Calculated properties

r²SCAN predicts that the hafnium nitride HfN (space group P6₃/mmc, #194) has an incompressibility of 277 GPa. In the lab, HfN (rock salt, Fm-3m) shows a bulk modulus of 306 GPa (from single-crystal elastic constants).
r²SCAN gives the copper silicide Cu₈Si (space group F4̄3m, #216) an incompressibility of 163 GPa.
r²SCAN+rVV10 gives the calcium tin sulfide Ca₂SnS₄ (space group P2₁/m, #11) an incompressibility of 60 GPa.
r²SCAN+U predicts that the magnesium molybdenum oxide MgMo₂O₅ (space group Cmcm, #63) has an incompressibility of 167 GPa.
r²SCAN predicts that the manganese cobalt germanide Mn₄CoGe (space group Cmmm, #65) has an incompressibility of 110 GPa.
r²SCAN gives moganite-type AlPO₄ an incompressibility of 23 GPa. In experiments on AlPO4 (berlinite, P3121), the bulk modulus is 29.3 GPa (298 K, adiabatic, constant electric field).
r²SCAN gives the barium titanium technetium oxide Ba₅Ti₂Tc₂O₁₃ (space group Cmcm, #63) an incompressibility of 150 GPa.
r²SCAN+U gives the calcium copper manganese oxide CaCu₄Mn₂O₈ (space group I4/mmm, #139) an incompressibility of 132 GPa.
r²SCAN predicts that the hafnium tantalum tungsten silicide Hf₂Ta₄W₆Si (space group R3̄m, #166) has an incompressibility of 233 GPa.
r²SCAN+U predicts that the manganese iron oxide MnFeO₃ (space group Ibca, #73) has an incompressibility of 184 GPa.
r²SCAN predicts that the barium gadolinium yttrium oxide Ba₄Gd₃Y₅O₁₅ (space group Pm, #6) has an incompressibility of 114 GPa.
r²SCAN+rVV10 gives YCuTeS (space group P3m1, #156) an incompressibility of 70 GPa.
r²SCAN predicts that CaSiO3 (space group R-3) has an incompressibility of 72 GPa. When CaSiO3 (perovskite, Pm-3m) is measured, the bulk modulus is 236 GPa (X-ray diffraction compression).
r²SCAN+U gives the silver cobalt aluminum fluoride Ag₂CoAlF₇ (space group C2/c, #15) an incompressibility of 79 GPa.
r²SCAN gives the calcium scandium molybdenum oxide Ca₃ScMoO₆ (space group R3̄c, #167) an incompressibility of 120 GPa.
r²SCAN gives CuHg(SeO₃)₂ (space group P2₁/c, #14) an incompressibility of 36 GPa.
r²SCAN predicts that Cu₂SiSeS₂ (space group Imm2, #44) has an incompressibility of 82 GPa.
PBEsol gives Mo(N₃)₃ (space group Pm3̄m, #221) an incompressibility of 68 GPa.
r²SCAN gives the manganese cobalt germanide Mn₆CoGe (space group Amm2, #38) an incompressibility of 91 GPa.
r²SCAN gives the lanthanum oxide La₂O₃ (space group Pbcn, #60) an incompressibility of 124 GPa. Experimentally, La2O3 (P-3m1) has a bulk modulus of 102 GPa (powder, high-pressure X-ray diffraction).
r²SCAN predicts that delafossite YCuO2 (space group R-3m) has an incompressibility of 128 GPa.
PBEsol gives BaNiSi₂O₆ (space group I4/mmm, #139) an incompressibility of 86 GPa.
r²SCAN+U gives Zn3MnO4 (space group P3m1) an incompressibility of 140 GPa.
r²SCAN predicts that the zinc indium ruthenium oxide Zn₂InRuO₆ (space group R3, #146) has an incompressibility of 190 GPa.